Task: estimate the DFT-PBEsol result for ordered InP0.5Sb0.5 (space group P-4m2, No. 115).
Answer: single-crystal elastic constant C44 30.99 GPa, VRH Poisson's ratio 0.297, calculated Vickers hardness (empirical relation) 3.707 GPa, longitudinal sound velocity v_l (polycrystalline) 3.996 km s⁻¹, polycrystalline shear wave velocity 2.146 km s⁻¹ and Debye temperature Θ_D from the average sound velocity 230.2 K

Task: estimate the Stillinger-Weber (force field) result for ordered ZnS0.8Se0.2 (space group R3m, No. 160).
Answer: single-crystal elastic constant C44 25.34 GPa

Task: estimate the PET-OMAD-S (machine-learned potential) result for CdTe6Zn5 (space group P3m1, No. 156).
Answer: single-crystal elastic constant C44 18.48 GPa

Task: estimate the DFT-PBEsol result for Al2Ru (space group I4/mmm, No. 139).
Answer: single-crystal elastic constant C44 173.8 GPa, VRH Poisson's ratio 0.212, longitudinal sound velocity v_l (polycrystalline) 7.455 km s⁻¹, polycrystalline shear wave velocity 4.507 km s⁻¹ and Debye temperature Θ_D from the average sound velocity 620.2 K
As measured, Al2Ru (orthorhombic TiSi2 type, Fddd) has a Debye temperature of 520 K (ceramic, from elastic constants, ultrasonic pulse echo).

Q: What does DFT-PBEsol give for MoCd3 (space group Pm-3m)?
A: The single-crystal elastic constant C44 is 76.84 GPa, the VRH Poisson's ratio is 0.314, the longitudinal sound velocity v_l (polycrystalline) is 4.431 km s⁻¹, the polycrystalline shear wave velocity is 2.305 km s⁻¹ and the Debye temperature Θ_D from the average sound velocity is 292.6 K.

Task: estimate the PET-OMat-S (machine-learned potential) result for C5PbSi5Sn (space group P3, No. 143).
Answer: single-crystal elastic constant C44 89.11 GPa, VRH Poisson's ratio 0.209, longitudinal sound velocity v_l (polycrystalline) 7.202 km s⁻¹, polycrystalline shear wave velocity 4.370 km s⁻¹ and Debye temperature Θ_D from the average sound velocity 602.2 K

Q: What does MACE-MPA-0+D3(BJ) (machine-learned potential) give for LaPIn2O6 (space group P-3m1)?
A: The single-crystal elastic constant C44 is 50.12 GPa, the VRH Poisson's ratio is 0.358, the longitudinal sound velocity v_l (polycrystalline) is 5.539 km s⁻¹, the polycrystalline shear wave velocity is 2.603 km s⁻¹ and the Debye temperature Θ_D from the average sound velocity is 358.8 K.

Q: What does PET-OMat-S (machine-learned potential) give for Hg3Mg3SeTe5 (space group P3m1, No. 156)?
A: The single-crystal elastic constant C44 is 11.19 GPa, the VRH Poisson's ratio is 0.334, the longitudinal sound velocity v_l (polycrystalline) is 3.057 km s⁻¹, the polycrystalline shear wave velocity is 1.526 km s⁻¹ and the Debye temperature Θ_D from the average sound velocity is 156.7 K.

Q: What does DFT-PBE give for CuAu-ordered GaAs0.5Sb0.5 (space group P-4m2, No. 115) (remark: doubtful)?
A: The single-crystal elastic constant C44 is 37.91 GPa, the VRH Poisson's ratio is 0.270, the calculated Vickers hardness (empirical relation) is 4.199 GPa, the longitudinal sound velocity v_l (polycrystalline) is 4.123 km s⁻¹, the polycrystalline shear wave velocity is 2.313 km s⁻¹ and the Debye temperature Θ_D from the average sound velocity is 256.0 K.

Task: estimate the RPBE result for B2 NiAl (space group Pm-3m).
Answer: single-crystal elastic constant C44 113.4 GPa, VRH Poisson's ratio 0.301, longitudinal sound velocity v_l (polycrystalline) 6.400 km s⁻¹, polycrystalline shear wave velocity 3.412 km s⁻¹ and Debye temperature Θ_D from the average sound velocity 490.4 K
In experiments on it, the C44 is 116.8 GPa (single crystal) and the Poisson's ratio is 0.313 (polycrystal, 295 K).

Task: estimate the PET-OMat-S (machine-learned potential) result for Hf3N8Si3 (space group R3, No. 146).
Answer: single-crystal elastic constant C44 85.70 GPa, VRH Poisson's ratio 0.289, longitudinal sound velocity v_l (polycrystalline) 6.013 km s⁻¹, polycrystalline shear wave velocity 3.277 km s⁻¹ and Debye temperature Θ_D from the average sound velocity 477.4 K

Task: estimate the SevenNet-0 (machine-learned potential) result for ZnSnO3 (space group R32).
Answer: single-crystal elastic constant C44 38.93 GPa, VRH Poisson's ratio 0.379, longitudinal sound velocity v_l (polycrystalline) 5.657 km s⁻¹, polycrystalline shear wave velocity 2.498 km s⁻¹ and Debye temperature Θ_D from the average sound velocity 367.8 K

Q: What does SevenNet-l3i5 (machine-learned potential) give for CoMnNi3Pd3 (space group P-4m2, No. 115)?
A: The single-crystal elastic constant C44 is 88.82 GPa, the VRH Poisson's ratio is 0.336, the longitudinal sound velocity v_l (polycrystalline) is 5.213 km s⁻¹, the polycrystalline shear wave velocity is 2.592 km s⁻¹ and the Debye temperature Θ_D from the average sound velocity is 368.9 K.

Task: estimate the MACE-MPA-0+D3(BJ) (machine-learned potential) result for TiPtS4 (space group P3m1).
Answer: single-crystal elastic constant C44 11.07 GPa and VRH Poisson's ratio 0.285

Q: What does DFT (LDA) give for SnPbSi6 (space group R3m)?
A: The single-crystal elastic constant C44 is 43.39 GPa, the VRH Poisson's ratio is 0.241, the longitudinal sound velocity v_l (polycrystalline) is 5.588 km s⁻¹, the polycrystalline shear wave velocity is 3.265 km s⁻¹ and the Debye temperature Θ_D from the average sound velocity is 380.4 K.

Task: estimate the MACE-MPA-0 (machine-learned potential) result for AuCs2I6Sb (space group P4/mmm, No. 123).
Answer: single-crystal elastic constant C44 5.37 GPa, VRH Poisson's ratio 0.299, longitudinal sound velocity v_l (polycrystalline) 2.257 km s⁻¹, polycrystalline shear wave velocity 1.209 km s⁻¹ and Debye temperature Θ_D from the average sound velocity 112.7 K

Task: estimate the MACE-MPA-0 (machine-learned potential) result for SrAl2TiO6 (space group P4/mmm).
Answer: single-crystal elastic constant C44 89.60 GPa, VRH Poisson's ratio 0.261, longitudinal sound velocity v_l (polycrystalline) 8.312 km s⁻¹, polycrystalline shear wave velocity 4.724 km s⁻¹ and Debye temperature Θ_D from the average sound velocity 722.6 K

Task: estimate the DFT-PBE result for palladium (Pd) (space group Fm-3m, No. 225).
Answer: single-crystal elastic constant C44 69.38 GPa
As measured, it has a C44 of 71.1 GPa (single crystal).

Task: estimate the PET-OMat-S (machine-learned potential) result for FeN2Nb (space group P-4m2, No. 115).
Answer: single-crystal elastic constant C44 15.82 GPa, VRH Poisson's ratio 0.376, longitudinal sound velocity v_l (polycrystalline) 4.404 km s⁻¹, polycrystalline shear wave velocity 1.966 km s⁻¹ and Debye temperature Θ_D from the average sound velocity 290.6 K

Q: What does PET-OMAD-S (machine-learned potential) give for BaNbAg2Sb4 (space group P4mm)?
A: The single-crystal elastic constant C44 is 25.13 GPa.

Q: What does SevenNet-l3i5+D3(BJ) (machine-learned potential) give for CaI6Pb2 (space group P3m1, No. 156)?
A: The single-crystal elastic constant C44 is 4.47 GPa and the VRH Poisson's ratio is 0.305.

Task: estimate the SevenNet-0 (machine-learned potential) result for CaZnFe4O8 (space group R3m).
Answer: single-crystal elastic constant C44 44.06 GPa, VRH Poisson's ratio 0.327, longitudinal sound velocity v_l (polycrystalline) 6.675 km s⁻¹, polycrystalline shear wave velocity 3.381 km s⁻¹ and Debye temperature Θ_D from the average sound velocity 495.5 K

Task: estimate the DFT-PBEsol result for niobium phosphide (NbP) (space group I4_1md, No. 109).
Answer: single-crystal elastic constant C44 97.67 GPa, VRH Poisson's ratio 0.276, longitudinal sound velocity v_l (polycrystalline) 7.232 km s⁻¹, polycrystalline shear wave velocity 4.021 km s⁻¹ and Debye temperature Θ_D from the average sound velocity 532.6 K
When it is measured, the C44 is 109 GPa (tetragonal non-centrosymmetric, single crystal, 77 K, ultrasound pulse-echo).

Task: estimate the PET-OMat-S (machine-learned potential) result for BaZrGa6 (space group P4/mmm).
Answer: single-crystal elastic constant C44 35.31 GPa